Calculated properties

formula & symmetry & case & experimental value & functional & remark & least direct gap by G0W0 from r2SCAN [eV] & excess of the least direct gap over the band gap by G0W0 from r2SCAN [eV] \\
\hline
ZnMoN$_{2}$ & P6$_{3}$/mmc & start: r²SCAN & - & G0W0@r²SCAN & - & 2.13 & 1.34 \\
DyBO$_{3}$ (dysprosium borate) & C2/c & - & - & G0W0@r²SCAN & 4f levels left out & 8.47 & 0.02 \\
AuRhS$_{2}$ & R$\bar{3}$m & start: r²SCAN & - & G0W0@r²SCAN & - & 1.80 & 0.37 \\
calcium-ferrite-type CaGa$_{2}$O$_{4}$ & Pnma & start: r²SCAN & - & G0W0@r²SCAN & - & 5.83 & 0.14 \\
InAl$_{3}$Sb$_{4}$ & Pmn2$_{1}$ & start: r²SCAN & - & G0W0@r²SCAN & - & 1.62 & 0.00 \\
Cd(OH)F & Pnma & start: r²SCAN & - & G0W0@r²SCAN & - & 4.83 & 0.00 \\
Sr$_{2}$MgTeO$_{6}$ & R$\bar{3}$ & start: r²SCAN & - & G0W0@r²SCAN & - & 5.66 & 0.03 \\
NdTaO$_{4}$ (neodymium tantalate) & P2$_{1}$/c & - & - & G0W0@r²SCAN & 4f levels left out & 5.77 & 0.13 \\
antiperovskite Mg$_{3}$SbN & - & start: r²SCAN & Mg3SbN (Pm-3m): smallest direct gap 1.3 eV (film, 295 K, optical absorption onset) & G0W0@r²SCAN & - & 1.86 & 0.10 \\
Li2GeSe3 & Cmc21 & start: r²SCAN & - & G0W0@r²SCAN & - & 3.36 & 0.22 \\
Y$_{7}$Bi$_{3}$O$_{10}$Cl$_{10}$ & Pm & start: r²SCAN & - & G0W0@r²SCAN & - & 5.72 & 0.01 \\
TaVO$_{5}$ & P4/n & - & - & G0W0@r²SCAN & - & 3.82 & 0.11 \\
Rb$_{4}$NaVWO$_{4}$F$_{8}$ & Pmm2 & start: r²SCAN & - & G0W0@r²SCAN & - & 6.69 & 0.06 \\
Li$_{2}$HgAl$_{2}$S$_{5}$ & C2 & start: r²SCAN & - & G0W0@r²SCAN & - & 3.99 & 0.03 \\
MgAl$_{4}$GeN$_{6}$ & P2$_{1}$ & start: r²SCAN & - & G0W0@r²SCAN & - & 5.39 & 0.00 \\
SmZrO$_{2}$N & Pmn2$_{1}$ & - & - & G0W0@r²SCAN & 4f levels left out & 4.09 & 0.06 \\
InS (indium monosulfide) & Pnnm & start: r²SCAN & smallest direct gap 2.58 eV (orthorhombic, single crystal, 10 K, optical absorption) & G0W0@r²SCAN & - & 2.71 & 0.28 \\
LiScO$_{2}$ (lithium scandate) & R$\bar{3}$m & - & - & G0W0@r²SCAN & - & 7.50 & 0.87 \\
DyY$_{3}$S$_{6}$ & P2$_{1}$/m & start: r²SCAN & - & G0W0@r²SCAN & 4f levels left out & 1.77 & 0.00 \\
Cs2Ca2BiSb & P4mm & start: r²SCAN & - & G0W0@r²SCAN & - & 2.53 & 0.09 \\
CsNaLiAlO3 & Cc & - & - & G0W0@r²SCAN & - & 6.11 & 0.00 \\
La2Ga4O9 & Pbam & start: r²SCAN & - & G0W0@r²SCAN & - & 5.21 & 0.03 \\
Pm$_{4}$O$_{5}$Se & P$\bar{3}$m1 & start: r²SCAN & - & G0W0@r²SCAN & 4f levels left out & 4.32 & 0.24 \\
Ba4Sb2O & I4mm & start: r²SCAN & - & G0W0@r²SCAN & - & 1.56 & 0.00 \\
KErS$_{2}$ & R$\bar{3}$m & start: r²SCAN & - & G0W0@r²SCAN & 4f levels left out & 5.02 & 0.86 \\
Li4BeO3 & Cccm & - & - & G0W0@r²SCAN & - & 8.75 & 0.00 \\
LiNd5S8 & I-4 & - & - & G0W0@r²SCAN & 4f levels left out & 3.18 & 0.00 \\
SrCa2GeS4 & Cm & start: r²SCAN & - & G0W0@r²SCAN & - & 2.32 & 0.00 \\
Ag$_{2}$CuPO$_{4}$ & P1 & start: r²SCAN & - & G0W0@r²SCAN & - & 2.17 & 0.63 \\
CsLi2AlO3 & Ama2 & - & - & G0W0@r²SCAN & - & 6.75 & 0.00 \\
ScInSe$_{2}$ & P6$_{3}$/mmc & start: r²SCAN & - & G0W0@r²SCAN & - & 1.99 & 1.19 \\
Pb$_{2}$MgNb$_{2}$O$_{10}$ & P2$_{1}$ & start: r²SCAN & - & G0W0@r²SCAN & - & 1.82 & 0.00 \\